Simulation summary

## Sc3Co2Ga (space group P4/mmm)
PBEsol results
transverse speed of sound in a polycrystal: 3.046 km/s
elastic Debye temperature: 402.9 K

## HfNbN2 (space group P-3m1)
AM05 results
volume: 10.8 Å³ per atom

## HfRhPt (space group Imm2), on the lattice of TaRhPt
PBEsol results
resistivity at 300 K: 21.9 μΩ cm

## Mg2Zr3TiO10 (space group Cm)
HSE06 results
mean distance from Ti to its 6 nearest neighbours: 1.999 Å
mean distance from Zr to its 6 nearest neighbours: 2.093 Å

## MgRuPd2 (space group P4/mmm)
PET-OMat-S (machine-learned potential) results
bulk modulus: 142 GPa

## Pt3GeSi2 (space group C222), keeping the Pt3PdSi2 lattice
LDA results
density of states within about 0.2 eV of the Fermi level: 0.341 states/eV per atom

## AlCu (space group P6/mmm), -1.2% uniaxial deformation along [1-100]
SevenNet-0 (machine-learned potential) results
volume: 15.4 Å³ per atom
observed: unstrained AlCu (C2/m): volume 14.03 Å³/atom (diffraction)

## FrAt (space group Pm-3m)
r2SCAN results
lattice constant a: 4.795 Å
density: 6.523 g/cm³
mean distance to the nearest neighbour: 4.152 Å
mean distance from Fr to its 8 nearest neighbours: 4.152 Å

## La2AgCuSi2 (space group P-6m2)
PET-OMat-S (machine-learned potential) results
volume: 22.6 Å³ per atom

## Al3PAs2 (space group Imm2)
PBEsol results
lowest optical phonon at the zone centre (negative if imaginary): 91.72 cm⁻¹
mean lattice thermal conductivity at 300 K: 44.13 W/(m K)
mean lattice thermal conductivity at 300 K with a single isotope of each element: 44.13 W/(m K)
mean electronic relative permittivity: 9.139
long-wavelength refractive index (mean over directions): 3.023

## CaBiO3 (space group R3), pressure: 10 GPa
r2SCAN results
remark: without LO-TO splitting
highest zone-center phonon frequency: 655 cm⁻¹

## TaWRu4Rh2 (space group P4/mmm)
PET-OMat-S (machine-learned potential) results
remark: without LO-TO splitting
highest zone-center phonon frequency: 222 cm⁻¹